r2SCAN run on MnRu16Si15 [Fm-3m] finished: modulus of rigidity (G) = 111 GPa, Young's modulus of elasticity = 293 GPa
r2SCAN run on La2PtO4 [Cmce] finished: modulus of rigidity (G) = 30 GPa, Young's modulus of elasticity = 85 GPa
r2SCAN run on cubic SrTiO3 [Pm-3m] finished: modulus of rigidity (G) = 122 GPa, Young's modulus of elasticity = 302 GPa [experimental value: shear modulus = 117 GPa (perovskite, isotropic aggregate value), Young's modulus = 285 GPa]
r2SCAN+rVV10 run on cubic K₂Pb₂Te₃ [No. 199] finished: modulus of rigidity (G) = 12 GPa, Young's modulus of elasticity = 30 GPa
r2SCAN run on monoclinic Sr₃Ti₃O₈ [No. 12] finished: modulus of rigidity (G) = 83 GPa, Young's modulus of elasticity = 211 GPa
r2SCAN run on Ca4Ti3O10 [Pbca] finished: modulus of rigidity (G) = 88 GPa, Young's modulus of elasticity = 223 GPa
r2SCAN run on rhombohedral MnCo₅Al₄ [No. 166] finished: modulus of rigidity (G) = 115 GPa, Young's modulus of elasticity = 288 GPa
r2SCAN+rVV10 run on monoclinic lithium scandium bromide [No. 5] finished: modulus of rigidity (G) = 14 GPa, Young's modulus of elasticity = 34 GPa
r2SCAN run on LaAgPb [P63mc] finished: modulus of rigidity (G) = 35 GPa, Young's modulus of elasticity = 88 GPa
r2SCAN run on Ti4CuO2 [Cmcm] finished: modulus of rigidity (G) = 96 GPa, Young's modulus of elasticity = 247 GPa
r2SCAN run on rhombohedral Cs₄BaCl₆ [No. 167] finished: modulus of rigidity (G) = 6 GPa, Young's modulus of elasticity = 17 GPa
r2SCAN run on orthorhombic MgNi₂O₃(O₂) [No. 63] finished: modulus of rigidity (G) = 34 GPa, Young's modulus of elasticity = 90 GPa
r2SCAN+U run on monoclinic CrTi₂O₆ [No. 12] finished: modulus of rigidity (G) = 109 GPa, Young's modulus of elasticity = 281 GPa
r2SCAN+rVV10 run on Li2ZrI6 [P-31m] finished: modulus of rigidity (G) = 9 GPa, Young's modulus of elasticity = 23 GPa
r2SCAN+rVV10 run on Zn4SeS3 [I-42m] finished: modulus of rigidity (G) = 34 GPa, Young's modulus of elasticity = 89 GPa
r2SCAN run on triclinic Ag₂CuAsO₄ [No. 1] finished: modulus of rigidity (G) = 21 GPa, Young's modulus of elasticity = 57 GPa